DFT results

[DFT (PBEsol)] SnCu2Ag(001) (space group Cmcm), 11.0 Å film: electron work function = 4.5 eV
[DFT (LDA)] CoNiB2 (space group Pmn21), (100) surface, 7.4 Å film (remark: doubtful: it includes the strain energy of another functional's geometry): E_surf = 3.4 J/m2
[DFT (PBEsol)] PbCdO2(010) (space group P21/m), 6.0 Å film: average distance from each atom to its closest neighbor = 2.072 Å, film thickness (nucleus to nucleus) = 4.146 Å, shortest interatomic distance = 1.968 Å
[DFT (PBEsol)] InGaAl2AsSb3 (space group Pm): cell volume per atom = 29 Å³ per atom
[DFT (PBE)] beta-TaNO(001) (space group P21/c), 10.2 Å film: calculated smallest valence-to-conduction band gap at the same k-point = 1.870 eV; vs expt.: bulk TaNO (P21/c): smallest direct gap = 2.67 eV (powder, optical)
[DFT (PBE)] titanium orthosilicate(010) (space group Cmmm), 15.6 Å film: electron affinity (EA) = 6.6 eV
[DFT (r2SCAN)] CuSe2 (space group Pa-3), Fe substituting for Cu, 1 in 8 (remark: doubtful: it includes the strain energy of another functional's geometry): substitutional energy = -0.3 eV
[PET-OMAD-S+D3(BJ) (machine-learned potential)] ZnMgSSe(11-20) (space group R3m), 8.1 Å film: E_surf = 0.6 J/m2
[SCAN] Al2GaInP4(11-20) (space group P3m1), 9.8 Å film (remark: doubtful: it includes the strain energy of another functional's geometry): E_surf = 0.8 J/m2
[DFT (PBE)] HgZn7Te8 (space group Pm): formation energy per atom = -0.3 eV atom⁻¹
[HSE06@PBE] HgMgI4 (space group P21/m): calculated largest E_g near the Fermi energy = 2.517 eV, calculated energy of the lowest unoccupied state relative to the highest occupied state = 2.517 eV
[DFT (PBEsol)] InAlSc2Y4N8 (space group Pm) (remark: doubtful): conduction-band effective mass = 0.30 m_0